ordered Ga0.75Al0.25 [No. 139] by PBE => atomic volume 18.3 Å³ per atom
ordered Ta0.2Nb0.8N [No. 187], [11-20] axis strained uniaxially by -1% by PET-OMat-S (machine-learned potential) => atomic volume 11.0 Å³ per atom
ordered Zn0.5Cd0.5Te [No. 160] by bond-order (force field) => atomic volume 30.7 Å³ per atom
ZnGa2Se4 [C2] by PBEsol => atomic volume 23.6 Å³ per atom
B3Al2Sb5 [No. 119], -1% (001) biaxial strain by CHGNet 0.3.0 (machine-learned potential) (remark: doubtful: it relaxed to a cell whose proportions differ from the given one's by over 8%) => atomic volume 22.0 Å³ per atom
TiW3C2N2 [No. 156], [1-100] axis strained uniaxially by -0.8% by PET-OMAD-S (machine-learned potential) => atomic volume 10.1 Å³ per atom
OsSi (osmium monosilicide) [No. 194], optimized from the NiAs prototype by LDA => atomic volume 14.3 Å³ per atom; vs experiment: OsSi (P213): volume 13.22 Å³/atom (diffraction)
GeSiO4 [C2] by PET-OMat-S+D3(BJ) (machine-learned potential) => atomic volume 15.2 Å³ per atom
MgY4P4O [No. 215] by PBEsol => atomic volume 20.9 Å³ per atom
ordered Ge0.8Si0.2 [No. 74] by GFN1-xTB (tight binding) => atomic volume 23.9 Å³ per atom
HfTiVN3 [I4mm], -2.4% biaxial strain in the (001) plane by PBEsol => atomic volume 9.5 Å³ per atom
monoclinic zirconium oxide [No. 14] by LDA => atomic volume 11.4 Å³ per atom; vs experiment: volume 11.73 Å³/atom (298 K, diffraction)
SnS [Cmce] by rev-vdW-DF2 => atomic volume 25.2 Å³ per atom; vs experiment: SnS (Pnma): volume 24.31 Å³/atom (diffraction)
V2N (divanadium nitride) [No. 164] by r²SCAN => atomic volume 10.5 Å³ per atom
Li2PbO2 [No. 15] by PBE => atomic volume 15.1 Å³ per atom
Zn3S2Te [I-4m2], -3% biaxial strain in the (001) plane by PBE => atomic volume 22.4 Å³ per atom
Rb2WI6 [Fm-3m] by PBEsol => atomic volume 39.3 Å³ per atom
Ti3Nb2N5 [No. 166] by MACE-MPA-0 (machine-learned potential) => atomic volume 10.1 Å³ per atom
rock-salt lead(II) telluride by r²SCAN => atomic volume 34.7 Å³ per atom; vs experiment: volume 29.18 Å³/atom (diffraction)
NiSi (nickel monosilicide) [No. 59] by PBEsol => atomic volume 11.3 Å³ per atom; vs experiment: NiSi (Pnma): volume 12.15 Å³/atom (diffraction)
B2 cobalt aluminide [No. 221] by r²SCAN => atomic volume 11.2 Å³ per atom
SiO2 (silicon dioxide) [No. 1] by Vashishta (force field) => atomic volume 16.9 Å³ per atom; vs experiment: volume 14.74 Å³/atom (diffraction)
RuCoNi2Si8 [No. 160], under 4 GPa by PBEsol => atomic volume 13.0 Å³ per atom
ordered TiSi0.5Ge0.5 [No. 47], +0.5% (001) biaxial strain by rev-vdW-DF2 => atomic volume 15.3 Å³ per atom